Computed values

formula, symmetry, case, experiment, theory, V/N [Å3/atom]
Ta2CSi, R-3m, -, -, GGA-PBEsol, 13.8
Sn2C5Si, R3m, -, -, r2SCAN meta-GGA, 12.4
ordered SnS1.25Se0.25Te0.5, Cm, under biaxial strain of +1.5% in the (010) plane, -, GGA-PBE, 28.3
Li6CaCl8, Fm-3m, -, -, MACE-MPA-0 (machine-learned potential), 19.5
Ti4H5, P-42m, under biaxial strain of -3% in the (001) plane, -, GGA-PBEsol, 8.6
Li5EuIn, Pnma, -, -, PBE+U, 22.6
Cu4InAu3Sn4, P4mm, under biaxial strain of +1.6% in the (001) plane, -, GGA-PBE, 19.9
2H-WSe2, P63/mmc, -1.2% biaxial strain in the (0001) plane, unstrained WSe2 (P63/mmc): volume 20.15 Å³/atom (diffraction), vdW-DF-C09, 19.9
LaYPt4Pb4, P4mm, -, -, GGA-PBEsol, 23.8
Ga3AsSb2, Cc, P1 site ordering, -, GGA-PBEsol, 26.6
ordered Si0.5Ge0.5, R-3m, -, -, GGA-PBE, 22.1
ordered Sc0.25In0.5Ga0.25N, Cmmm, under biaxial strain of +1.2% in the (001) plane, -, GGA-PBE, 12.2
Hf5ZrCN5, P3m1, external pressure of 8 GPa, -, MACE-MPA-0 (machine-learned potential), 11.5
ordered Hf0.25Zr0.75S2, P-43m, -, -, GGA-PBEsol, 19.9
SnSiO4, C2, +2.4% biaxial strain in the (010) plane, -, GGA-PBE, 19.1
SrMgH4, Cmc21, external pressure of 6 GPa, -, GGA-PBE, 11.0
Y4BiAsO4, C2/m, -3% uniaxial strain along [010], -, vdW-DF, 20.0
ordered W0.75Mo0.25O3, I4mm, external pressure of 6 GPa, -, GGA-PBEsol, 13.5
FeCo6, Cmcm, -, -, GGA-PBEsol, 10.9
Ta2CS, Amm2, under biaxial strain of +0.8% in the (001) plane, -, MACE-MPA-0 (machine-learned potential), 14.4
W2MoO9, P-3m1, -1.5% [0001] uniaxial strain, -, GGA-PBEsol, 13.6
NbAlN2, P-3m1, +1.2% biaxial strain in the (0001) plane, -, DFT-LDA, 9.6
N-phase NaNbO3, -, -, "volume 11.93 Å³/atom (84 K, diffraction)", GGA-PBEsol, 11.9
Al2In2NAs2Sb, Pmm2, -, -, PET-OMAD-S (machine-learned potential), 22.5
Te, Pm-3m, under biaxial strain of +2% in the (001) plane, unstrained Te (P3121): volume 33.99 Å³/atom (diffraction), GGA-PBE, 33.7
MoAl2, I4/mmm, -, -, PET-MAD-S 1.6 (machine-learned potential), 15.1
ordered Mg0.5Cd0.25Zn0.25O, Pm, under biaxial strain of -1% in the (001) plane, -, SevenNet-l3i5 (machine-learned potential), 13.3
Ta3Si5, Pmmm, -, -, PET-OMAD-S (machine-learned potential), 15.1
rock-salt TiC, Fm-3m, -, volume 10.13 Å³/atom (diffraction), GGA-PBE, 10.2
Y2AgGa, P4/mmm, external pressure of 3 GPa, -, LAK, 23.6
HfTi2O6, C222, -, -, GGA-PBE, 21.6
ordered Na0.5Li0.5O, P3m1, -, -, GGA-PBEsol, 10.4